We ran r2SCAN+D3(BJ) on a neutral Cu interstitial defect in H3 I1 Sr2 in P3̄m1, no. 164 (24-atom cell) (remark: doubtful: the moment doesn't fit the electron count, so bands are partly filled on this k-mesh) and found that its calculated largest energy gap near the Fermi level is 2.085 eV and its calculated energy gap between occupied and unoccupied states is 0.000 eV. In experiments on Ga0.25Al0.75N (alloy, wurtzite, P63mc), the band gap is 5.25 eV (film, 300 K, deep-UV photoluminescence). We ran DFT-PBE on a neutral Ga-on-Al antisite in ordered Ga₀.₂₅Al₀.₇₅N in P4̄3m, no. 215 (32-atom cell) and found that its calculated largest energy gap near the Fermi level is 3.394 eV and its calculated energy gap between occupied and unoccupied states is 3.394 eV. When Ba1 O6 Sn1 Sr1 Ti1 in I4̄, no. 82 is calculated with PW91, the calculated largest energy gap near the Fermi level is 2.971 eV and the calculated energy gap between occupied and unoccupied states is 2.971 eV. When Se-site As in ordered GaSe₀.₂₅S₀.₇₅ in P3m1, no. 156 (under -2.4% of biaxial strain in the (0001) plane, 1 in 4) is calculated with r2SCAN+D3(BJ) (remark: doubtful: the moment doesn't fit the electron count, so bands are partly filled on this k-mesh), the calculated largest energy gap near the Fermi level is 1.181 eV and the calculated energy gap between occupied and unoccupied states is 0.000 eV. When MoSSe (P3m1) is measured, the optical gap is 1.68 eV (film, 1 layer, photoluminescence). When Te substituting for S in MoSSe in P-3m1 (1 in 8) is calculated with DFT (LDA), the calculated largest energy gap near the Fermi level is 0.608 eV and the calculated energy gap between occupied and unoccupied states is 0.608 eV. We ran AM05 on Cs1 O1 Rb1 in I4̄m2, no. 119 (under -0.5% of biaxial strain in the (001) plane) and found that its calculated largest energy gap near the Fermi level is 1.818 eV and its calculated energy gap between occupied and unoccupied states is 1.818 eV. As measured, HfS0.5Se1.5 (alloy, P-3m1) has a band gap of 1.35 eV (300 K, optical absorption edge). When ordered HfS₀.₅Se₁.₅ in Pm, no. 6 is calculated with HSE06@PBE, the calculated largest energy gap near the Fermi level is 1.291 eV and the calculated energy gap between occupied and unoccupied states is 1.291 eV. We ran DFT (r2SCAN) on O-site F (next to 3 Mg and 3 Zn) in Mg2 O3 Zn1 in P3̄m1, no. 164 (1 in 12) and found that its calculated largest energy gap near the Fermi level is 3.075 eV and its calculated energy gap between occupied and unoccupied states is 0.000 eV. Experiment gives undoped Si (Cmcm) a band gap of 1.29 eV (powder, optical absorption edge). When Sb at a substitutional site (site 1 of 3) in open-framework silicon (Si24) (1 in 36) is calculated with RPBE, the calculated largest energy gap near the Fermi level is 0.461 eV and the calculated energy gap between occupied and unoccupied states is 0.000 eV. We ran hybrid DFT (HSE06) on Ti substituting for Sc (site 1 of 2) in Sc3In2N5 in C2/m (1 in 9) and found that its calculated largest energy gap near the Fermi level is 1.517 eV, its calculated energy gap between occupied and unoccupied states is 0.528 eV, its net μ_spin per cell is 1 μ_B and its largest local spin magnetic moment μ_spin is 0.795 μ_B. We ran hybrid DFT (HSE06) on Al1 N3 Sc2 in P3̄m1, no. 164 and found that its calculated largest energy gap near the Fermi level is 1.426 eV and its calculated energy gap between occupied and unoccupied states is 1.426 eV. We ran DFT-PBEsol on ordered Ga₀.₈₇₅Al₀.₁₂₅P in P4̄m2, no. 115 and found that its calculated largest energy gap near the Fermi level is 1.403 eV and its calculated energy gap between occupied and unoccupied states is 1.403 eV. When Cd-site Mg (site 2 of 3) in Cd3 Hg1 S6 Zn2 in Cm, no. 8 (1 in 9) is calculated with DFT (r2SCAN), the calculated largest energy gap near the Fermi level is 1.462 eV and the calculated energy gap between occupied and unoccupied states is 1.462 eV. When a neutral Te vacancy (site 1 of 6) in Cd5HgTe6 in P3m1 (36-atom cell) is calculated with HSE06@PBE, the calculated largest energy gap near the Fermi level is 1.674 eV and the calculated energy gap between occupied and unoccupied states is 1.674 eV. Measurements on undoped GaP (zincblende, F-43m) find a band gap of 2.25 eV (300 K). When Ga-site Zn in gallium(III) phosphide (GaP) in I4̄m2, no. 119 (under +1.5% of biaxial strain in the (001) plane, 25% Zn) is calculated with PW91, the calculated largest energy gap near the Fermi level is 1.399 eV and the calculated energy gap between occupied and unoccupied states is 0.000 eV. When undoped SiO2 (quartz, P3121) is measured, the band gap is 9.0 eV (approximate). We ran PBE0@PBE on a neutral O monovacancy (site 2 of 3) in silicon dioxide (SiO₂) in I4̄m2, no. 119 (30-atom cell) and found that its calculated largest energy gap near the Fermi level is 7.303 eV and its calculated energy gap between occupied and unoccupied states is 7.303 eV. We ran hybrid DFT (HSE06) on a neutral Zr monovacancy in a sheet of Hf1 S6 Zr2 (27-atom cell) and found that its calculated largest energy gap near the Fermi level is 2.291 eV and its calculated energy gap between occupied and unoccupied states is 2.291 eV. We ran r2SCAN+D3(BJ) on Cu2SnS3 in Cc and found that its calculated largest energy gap near the Fermi level is 0.277 eV. We ran hybrid DFT (HSE06) on a neutral K monovacancy (4-fold site) in K3 O8 Ta1 in I4̄2m, no. 121 (24-atom cell) and found that its calculated largest energy gap near the Fermi level is 4.718 eV, its calculated energy gap between occupied and unoccupied states is 0.000 eV, its net μ_spin per cell is 1 μ_B and its largest local spin magnetic moment μ_spin is 0.105 μ_B. We ran HSE06@PBE on a neutral Ge-on-Si antisite (site 2 of 3) in ordered Si₀.₇₅Ge₀.₂₅O₂ in P1, no. 1 (24-atom cell) and found that its calculated largest energy gap near the Fermi level is 6.627 eV and its calculated energy gap between occupied and unoccupied states is 6.627 eV. We ran PBE0 on a neutral O interstitial defect in Al1 In5 Sb6 in Pmm2, no. 25 (24-atom cell) and found that its calculated largest energy gap near the Fermi level is 1.468 eV and its calculated energy gap between occupied and unoccupied states is 1.468 eV. Experiment gives AgAlSe2 (I-42d) a band gap of 2.55 eV (chalcopyrite). When chalcopyrite silver aluminium selenide in I4̄2d, no. 122 is calculated with DFT-PBE, the calculated largest energy gap near the Fermi level is 1.110 eV and the calculated energy gap between occupied and unoccupied states is 1.110 eV. In experiments on CdGeP2 (I-42d), the band gap is 1.72 eV (chalcopyrite, 298 K, direct). When chalcopyrite cadmium germanium phosphide in I4̄2d, no. 122 is calculated with DFT (r2SCAN), the calculated largest energy gap near the Fermi level is 1.237 eV and the calculated energy gap between occupied and unoccupied states is 1.237 eV. When W-site Ta in Mo1 Se2 Te2 W1 in P6̄m2, no. 187 (1 in 4) is calculated with DFT-PBE, the calculated largest energy gap near the Fermi level is 0.207 eV and the calculated energy gap between occupied and unoccupied states is 0.000 eV.